Calculated properties

Calculations on CuIn3Sb2Te2 (space group P-4m2) with r2SCAN+rVV10 yield an elongation of the Wulff polyhedron of 1, an equilibrium crystal shape (ECS) flatness of 1.43, a percentage of total facet area from the dominant form in the equilibrium morphology of 40 %, a surface energy weighted by Wulff facet area fractions of 0.49 J/m², a formation energy at a particle size of 5 nm of -0.128 eV atom⁻¹ and a sphericity of the Wulff shape of 0.92. Calculations on MnSn(BO3)2 (space group R-3) with DFT-HSE06 yield a calculated electronic band gap of 4.23 eV. Calculations on InGa₂AlO₆ (space group #15) with r2SCANh yield a formation energy from the elements of -2.32 eV atom⁻¹. Calculations on Ni2Zn3Ge (space group Fd-3m) with revTPSS yield a D_calc of 8.38 g cm⁻³ and a N(E_F) of 0.32 per eV per atom. Experimentally, it has a density of 7.96 g/cm³ (Ni2SiZn3 type, X-ray density, X-ray diffraction). With DFT-HSE06, we obtain for Sr₂H₃I (space group #164) a calculated minimum vertical gap between the valence and conduction bands of 3.59 eV and a calculated band gap with SOC of 3.00 eV. With DFT-r2SCAN, we obtain for Mn₄Al₃B₂ (space group #65) (elements: metals) a ΔE for the lowest-energy site swap of two unlike atoms of 1.34 eV. Calculations on the (310) surface of Ta5W4 (space group I4/mmm) with r2SCAN+rVV10 yield an E_vac − E_F of 4.07 eV. Calculations on ScAsS(210) surface (space group #62) with r2SCAN+rVV10 yield a surface energy γ of 0.82 J/m². With r2SCAN+rVV10, we obtain for RbHgSb (space group #194) a formation energy from the elements of -0.46 eV atom⁻¹. With RPBE, we obtain for Zr₂Fe₃Al(0001) surface (space group #194) a DFT (RPBE) adsorption energy for H* of -0.645 eV. Calculations on Fe₈Al₃ (space group #166) with DFT-r2SCAN yield a formation energy from the elements of -0.17 eV atom⁻¹. Calculations on Ca₇TiIr₁₆O₄₈ (space group #12) with DFT-r2SCAN yield a D_calc of 7.74 g cm⁻³, an energy relative to the most stable decomposition products of 56 meV atom⁻¹ and an E_coh of 5.15 eV atom⁻¹. With RPBE, we obtain for Mo₃B₂(001) surface (space group #127) (slab: large) a DFT (RPBE) adsorption energy for C* of 0.43 eV, a DFT (RPBE) adsorption energy for O* of -1.52 eV and a difference in energy of adsorption (C minus O) at the GGA-RPBE level of 1.95 eV. Calculations on TiSn4O10 (space group P-1) with DFT-HSE06 yield a calculated minimum vertical gap between the valence and conduction bands of 3.70 eV. With the study of doping limits (r2SCAN, against HSE06's band edges), we obtain for Ca₂Te₃O₈ (space group #15) a Fermi-level limit for hole doping, measured upward from the top of the valence band of 1.38 eV and an n-type doping limit below the conduction band minimum of 1.53 eV. With DFT-r2SCAN, we obtain for CuSbS(100) surface (space group #62) a surface energy γ of 0.41 J/m². With DFT-r2SCAN, we obtain for Pt₃Cd (space group #65) a magnetic moment per atom of 0.00 Bohr magnetons per atom. Calculations on VMo₂O₆ (space group #136) with r2SCAN+U yield a D_calc of 5.70 g cm⁻³, an energy relative to the most stable decomposition products of 14 meV atom⁻¹ and a N(E_F) of 0.20 per eV per atom. Calculations on ScVGe(001) surface (space group #139) with DFT-r2SCAN yield a r2SCAN-calculated energy of nondissociative adsorption of CH₄ of -0.14 eV. Calculations on BaB₄Se₇ (space group #31) with DFT-r2SCAN yield a formation energy from the elements of -0.57 eV atom⁻¹. Calculations on Ba₄Bi₂O (space group #139) with r2SCAN+rVV10 yield an elongation of the Wulff polyhedron of 1, an equilibrium crystal shape (ECS) flatness of 1.36, a percentage of total facet area from the dominant form in the equilibrium morphology of 34 %, a surface energy weighted by Wulff facet area fractions of 0.541 J/m², a formation energy at a particle size of 5 nm of -1.561 eV atom⁻¹ and a sphericity of the Wulff shape of 0.91. Calculations on CuGeAsS (space group #31) with an optimally tuned hybrid with spin-orbit coupling yield a calculated electronic band gap of 0.80 eV. With r2SCAN+rVV10, we obtain for CaCd₂Te₃ (space group #9) a calculated minimum vertical gap between the valence and conduction bands of 1.90 eV. Calculations on BaNd₂CoO₅(013) surface (space group #71) with band alignment (HSE06, as a correction to r2SCAN) (remark: from the mean of two faces 0.4 eV apart; about 0.4 eV less on a face of like energy; 4f levels left out) yield a HSE06 hole injection barrier from InP of -0.96 eV and a HSE06 limiting barrier height from InP at the most stable surface of -0.96 eV. Calculations on alpha-Ga₂O₃ with r2SCAN+U yield a formation energy from the elements of -2.16 eV atom⁻¹. When Ga2O3 (C2/m) is measured, the formation enthalpy is -1080 kJ/mol (298 K). With r2SCAN+rVV10, we obtain for AgCdGaTe₃ (space group #9) a D_calc of 5.89 g cm⁻³, an energy relative to the most stable decomposition products of 15 meV atom⁻¹ and an E_coh of 2.86 eV atom⁻¹. With DFT-r2SCAN, we obtain for AgMg₂GaS₄ (space group #121) a D_calc of 3.33 g cm⁻³, an energy relative to the most stable decomposition products of 12 meV atom⁻¹ and an E_coh of 3.76 eV atom⁻¹. Calculations on Y3GaO6 (space group Cmc21) (pH: 7) with a Pourbaix diagram (r2SCAN, with tabulated energies of ions and oxides) yield a ΔG_pbx (pH 7, 1.23 V) of 0.12 eV atom⁻¹, an atomic fraction lost to dissolution or gas evolution at pH 7 and 1.23 V (excluding O and H) of 75 % and a Pilling–Bedworth ratio for the O-containing solids formed at pH 7 and 1.23 V of 0.2. With r2SCAN+rVV10, we obtain for Rb4SiTe4 (space group P42/nmc) a D_calc of 3.83 g cm⁻³, an energy relative to the most stable decomposition products of 19 meV atom⁻¹ and an E_coh of 3.00 eV atom⁻¹. With DFT-r2SCAN, we obtain for the (105) surface of Ca5Ac2 (space group I4/mmm) an E_vac − E_F of 2.86 eV. Calculations on Fe₆Co (space group #166) with DFT-r2SCAN yield an elongation of the Wulff polyhedron of 1.01, an equilibrium crystal shape (ECS) flatness of 1, a surface energy weighted by Wulff facet area fractions of 2.636 J/m², a formation energy at a particle size of 5 nm of 0.163 eV atom⁻¹ and a sphericity of the Wulff shape of 0.98. Calculations on Ga₄Se₃ (space group #58) with DFT-HSE06 yield a calculated minimum vertical gap between the valence and conduction bands of 1.09 eV and a calculated band gap with SOC of 1.08 eV.